Simulation summary

Y4SbO4Cl (space group C2/m) / SevenNet-l3i5 (machine-learned potential) / volume: 19.1 Å³ per atom
ordered MgS0.5Te0.5 (space group P3m1, no. 156) / MACE-MPA-0+D3(BJ) (machine-learned potential) / volume: 27.5 Å³ per atom
TiSn3Se8 (space group P-3m1, no. 164), -1% uniaxial strain along [1-100] / PBE+D3(BJ) / volume: 24.3 Å³ per atom
FePt (space group Pm-3m, no. 221) / GGA-PBE (remark: not the ground state) / volume: 14.3 Å³ per atom [lab value: FePt (P4/mmm): volume 13.70 Å³/atom (diffraction)]
PbAl2TiO6 (space group I-42m), at 10 GPa / PET-OMat-S (machine-learned potential) / volume: 9.9 Å³ per atom
Se (space group P3121, no. 152), -1% uniaxial strain along [11-20] / PET-OMAD-S+D3(BJ) (machine-learned potential) / volume: 22.2 Å³ per atom [lab value: unstrained Se (P3221): volume 27.10 Å³/atom (diffraction)]
CoCuGeSi (space group Pm, no. 6), -0.8% uniaxial strain along [010] / GGA-PBE / volume: 13.5 Å³ per atom
TaMoCo2 (space group Cmmm, no. 65) / AM05 / volume: 13.0 Å³ per atom
InGa2N3 (space group P3m1) / PBEsol+D3(BJ) / volume: 12.8 Å³ per atom
CdF2 (space group P6222) / GGA-PBEsol / volume: 31.7 Å³ per atom [lab value: CdF2 (Fm-3m): volume 13.03 Å³/atom (diffraction)]
SiC5 (space group P3m1, no. 156) / r²SCAN / volume: 7.2 Å³ per atom
Co2SiO4 (space group I-42m, no. 121) / LDA / volume: 11.6 Å³ per atom [lab value: Co2SiO4 (Pnma): volume 10.57 Å³/atom (diffraction)]
FeCoPtNi (space group Pmmm, no. 47), +1.5% biaxial strain in the (001) plane / SevenNet-l3i5 (machine-learned potential) / volume: 12.4 Å³ per atom
CaSe (space group Fm-3m, no. 225) / GGA-PBEsol / volume: 25.4 Å³ per atom
ordered In0.5Ga0.5P0.625As0.375 (space group Cm, no. 8), +0.8% uniaxial strain along [010] / GGA-PBE / volume: 24.7 Å³ per atom
Ni2HgSi (space group P4/mmm, no. 123), at 12 GPa / GGA-PBE / volume: 12.6 Å³ per atom
Cs2TeCl6 (space group Fm-3m) / MACE-MPA-0 (machine-learned potential) / volume: 36.0 Å³ per atom [lab value: volume 31.65 Å³/atom (diffraction)]
BiSbTe2 (space group P3m1, no. 156) / PBE+D3(BJ) / volume: 32.4 Å³ per atom
TiSnS3Se (space group P3m1, no. 156) / PET-OMat-S+D3(BJ) (machine-learned potential) / volume: 21.2 Å³ per atom
CaLa2BiO6 (space group R-3) / GGA-PBEsol / volume: 16.2 Å³ per atom
bcc Bi / r²SCAN / volume: 31.3 Å³ per atom [lab value: Bi (R-3m): volume 35.38 Å³/atom (diffraction)]
zincblende Sn0.5Ge0.5 / vdW-DF-cx / volume: 29.6 Å³ per atom
Ga5AlPAs5 (space group P3m1), +0.5% uniaxial strain along [1-100] / SevenNet-0 (machine-learned potential) / volume: 23.3 Å³ per atom
ordered Hf0.5Zr0.5N (space group Pmmn, no. 59) / GGA-PBEsol / volume: 11.6 Å³ per atom
ordered K0.5Na0.5Cl (space group P-3m1, no. 164), +0.75% biaxial strain in the (0001) plane / rev-vdW-DF2 / volume: 26.6 Å³ per atom
ordered W0.25Mo0.75S2 (space group Imm2, no. 44), +1% biaxial strain in the (010) plane / PET-OMat-S+D3(BJ) (machine-learned potential) / volume: 17.8 Å³ per atom
TiVO4 (space group Imm2, no. 44) / GGA-PBE / volume: 11.4 Å³ per atom
Ge3Si (space group Cm) / MACE-MPA-0 (machine-learned potential) / volume: 22.5 Å³ per atom
Sb2TiAlO6 (space group Pmm2, no. 25) / PET-OMat-S (machine-learned potential) / volume: 12.7 Å³ per atom
Hf2ZrGeO8 (space group Amm2, no. 38) / GGA-PBEsol / volume: 10.7 Å³ per atom
Ti4V3MoN4 (space group Pmm2, no. 25), -1.5% biaxial strain in the (010) plane / PET-MAD-S 1.6 (machine-learned potential) / volume: 11.5 Å³ per atom
Cd6S5Se (space group P-4m2, no. 115) / rev-vdW-DF2 / volume: 26.1 Å³ per atom